{"compound": "In2Ga2Se3Te", "space_group": "P3m1", "method": "PBE+D3(BJ)", "formation energy per atom [eV per atom]": -0.42}
{"compound": "Fe3Pt2", "space_group": "P4/mmm", "system": "ferromagnetic (110) sheets with alternating magnetization", "method": "PBEsol", "V/N [A^3/atom]": 12.8}
{"compound": "sulvanite-type Cu3TaSe4", "system": "uniaxially strained by +2.4% along [111], zero transverse strain", "method": "LDA+U", "electron band mass [m₀]": 0.98}
{"compound": "WFe2B3", "space_group": "Amm2", "method": "PBE", "lattice parameter a [Å]": 8.891, "cell parameter along the b axis [Å]": 3.058, "unit-cell parameter c [Å]": 7.938, "volumetric mass density [g/cm3]": 10.10, "⟨dNN⟩ [Å]": 1.998}
{"compound": "InGaPSb", "space_group": "R3m", "method": "r2SCAN", "density of electronic states g(E) within roughly 0.2 eV on either side of the Fermi level [states/eV per atom]": 0.122}
{"compound": "WSeTe", "system": "sheet", "method": "RPBE", "remark": "doubtful", "CBM depth below vacuum [eV]": 3.22}
{"compound": "ordered Sn0.5Ge0.5Se", "space_group": "R-3m", "system": "-1% equibiaxial strain in (0001)", "method": "PET-OMAD-S (machine-learned potential)", "V/N [A^3/atom]": 23.5}
{"compound": "In2GaSbN4", "space_group": "Cm", "method": "PET-OMat-S (machine-learned potential)", "lowest zone-center optical phonon frequency (negative if imaginary) [cm-1]": 49.28}
{"compound": "LuF3", "space_group": "P-3m1", "system": "at 4 GPa", "method": "GW (G0W0@PBE)", "remark": "doubtful", "calculated minimum direct band gap [eV]": 7.472}
{"compound": "LiCo2BiO4", "space_group": "P4/nmm", "method": "r2SCAN", "calculated Eg sampled on the k-grid (possibly larger than the full-zone gap, set to 0 when less than 0.1 eV) [eV]": 0.62}
{"compound": "ordered CdS0.5Se0.5", "space_group": "P3m1", "method": "LDA", "V/N [A^3/atom]": 25.7}
{"compound": "Ag3Cu3In2", "space_group": "Pm", "method": "PET-OMAD-S (machine-learned potential)", "bulk modulus [GPa]": 105}
{"compound": "Ga2Al2N3As", "space_group": "R3m", "method": "MACE-MPA-0 (machine-learned potential)", "V/N [A^3/atom]": 13.4}
{"compound": "rock salt RbH", "space_group": "Fm-3m", "method": "mBJ", "calculated energy gap [eV]": 5.47, "expt.": "band gap 4.91 eV (powder, optical transmission)"}
{"compound": "WReS2Se2", "space_group": "Pm", "method": "TPSS", "remark": "doubtful: it includes the strain energy of another functional's geometry", "formation energy per atom [eV per atom]": -0.44}
{"compound": "WMoS2Se2", "space_group": "P-6m2", "method": "PBE+D3(BJ)", "electron band mass [m₀]": 0.50}
{"compound": "La2NiZnSe6", "space_group": "R-3", "method": "PBE", "D(EF) [states/eV per atom]": 0.555}
{"compound": "In3N2As", "space_group": "Imm2", "method": "PBEsol", "calculated energy gap [eV]": 0.00}
{"compound": "Hf2TiNb2N5", "space_group": "Immm", "method": "MACE-MPA-0 (machine-learned potential)", "remark": "without LO-TO splitting", "highest-frequency Γ mode without LO–TO splitting [cm-1]": 577}
{"compound": "Zn7S6Se", "space_group": "Imm2", "method": "r2SCAN", "lattice parameter a [Å]": 3.836, "cell parameter along the b axis [Å]": 26.88, "unit-cell parameter c [Å]": 5.424, "volumetric mass density [g/cm3]": 4.329, "⟨dNN⟩ [Å]": 2.339}
{"compound": "WMoSe4", "space_group": "Pmma", "method": "optB88-vdW", "reciprocal of the direction-averaged inverse hole effective mass [m₀]": 0.979}
{"compound": "VS2", "system": "nanosheet, with the lattice vectors of MoS2", "method": "HSEsol", "maximum spin magnetic moment on a single atom [μ_B]": 1.121}
{"compound": "VSn2", "space_group": "Fddd", "method": "PBEsol", "lattice parameter a [Å]": 5.445, "cell parameter along the b axis [Å]": 9.354, "unit-cell parameter c [Å]": 18.51, "volumetric mass density [g/cm3]": 8.126, "⟨dNN⟩ [Å]": 2.755, "minimum first-shell coordination distance d_min of Sn [Å]": 2.759, "expt.": "a = 5.485, b = 9.488, c = 18.667 Å (diffraction, on the paper's own axes)"}
{"compound": "zinc blende Si0.5Ge0.5", "space_group": "F-43m", "method": "HSE06", "calculated energy gap [eV]": 1.13, "expt.": "Si0.5Ge0.5 (alloy, amorphous): optical gap 1.43 eV (film, hydrogenated a-Si,Ge:H, about 50 at.% Ge, magnetron sputtered, Tauc plot)"}
{"compound": "zinc-blende ZnS", "space_group": "F-43m", "system": "+0.5% biaxial strain in the (111) plane", "method": "PBE", "calculated minimum direct band gap [eV]": 2.088, "expt.": "unstrained ZnS (zinc blende, F-43m): band gap 3.68 eV (direct, bulk)"}
{"compound": "SrTiO3", "space_group": "P4mm", "method": "PBEsol", "V/N [A^3/atom]": 11.8, "expt.": "SrTiO3 (Pm-3m): volume 11.91 Å³/atom (diffraction)"}
{"compound": "Co3Ni3Cd2C2", "space_group": "P4mm", "system": "+1.5% equibiaxial strain in (110)", "method": "PBE", "relative change in the (110) interplanar spacing [%]": -1.313}
{"compound": "TaVCN", "space_group": "R3m", "method": "PBEsol", "density of electronic states g(E) within roughly 0.2 eV on either side of the Fermi level [states/eV per atom]": 0.424, "average Fermi velocity [10⁵ m/s]": 4.731}
{"compound": "LaYAl2O6", "space_group": "R32", "system": "+1.6% equibiaxial strain in (0001), other strain components zero", "method": "PBEsol", "⟨dNN⟩ [Å]": 2.007, "minimum first-shell coordination distance d_min of Y [Å]": 2.293, "distance from Y to its farthest first-shell neighbor [Å]": 2.293}
{"compound": "ordered Mg0.5Zn0.5O", "space_group": "P4/mmm", "system": "-3% [100] uniaxial strain", "method": "PBEsol", "remark": "without LO-TO splitting", "highest-frequency Γ mode without LO–TO splitting [cm-1]": 483}
{"compound": "SnCSi6", "space_group": "P-42m", "system": "-1% biaxial strain in the (001) plane", "method": "SevenNet-l3i5 (machine-learned potential)", "V/N [A^3/atom]": 18.9}
{"compound": "TaC", "space_group": "P63mc", "method": "PBEsol", "formation energy per atom [eV per atom]": -0.05, "expt.": "TaC (Fm-3m): formation enthalpy -146.5 kJ/mol (298 K)"}